Simulation summary

SiGe in No. 8
functional: PET-OMat-S (machine-learned potential)
volume: 22.0 Å³ per atom

Na2H8AsPO10 in Pm
functional: r2SCAN
volume: 9.8 Å³ per atom

anatase TiO2 in No. 141, biaxial ε∥ = -3%, (100) plane
functional: PBEsol
volume: 10.9 Å³ per atom
measured: unstrained TiO2 (I41/amd): volume 11.37 Å³/atom (298 K, diffraction)

CsRbFe4As4 in Cmmm
functional: PBE
volume: 21.5 Å³ per atom

Zr3SrBa2O9 in No. 25
functional: MACE-MPA-0 (machine-learned potential)
volume: 15.2 Å³ per atom

MoW3O12 in No. 123, -1% [100] uniaxial strain
functional: PBEsol
volume: 13.6 Å³ per atom

WC-type NbN in P-6m2
functional: PBEsol
volume: 10.6 Å³ per atom
measured: volume 10.44 Å³/atom (diffraction)

NbNaO3 in No. 38
functional: PBEsol
volume: 12.4 Å³ per atom
measured: NbNaO3 (Pbcm): volume 11.92 Å³/atom (diffraction)

CSi7 in No. 156, external pressure of 1.5 GPa
functional: MEAM (force field)
volume: 17.2 Å³ per atom

WSSe in No. 160
functional: PBE+D3(BJ)
volume: 18.5 Å³ per atom

InGaTe3 in C2/m
functional: SevenNet-0 (machine-learned potential)
volume: 34.4 Å³ per atom

Au2Sc in No. 139
functional: r2SCAN
volume: 18.4 Å³ per atom

simple cubic Sb, Pm-3m starting model
functional: r2SCAN+D4
volume: 29.0 Å³ per atom
measured: volume 31.55 Å³/atom (diffraction)

SnMgSb2 in No. 160
functional: SevenNet-0 (machine-learned potential)
volume: 35.8 Å³ per atom

Ag3Sb in Pm-3m, at 10 GPa
functional: PW91
volume: 18.2 Å³ per atom
measured: Ag3Sb (Pmm2) at ambient pressure: volume 18.93 Å³/atom (diffraction)

Ni3AuMn4O12 in No. 204
functional: PBE+U
volume: 10.1 Å³ per atom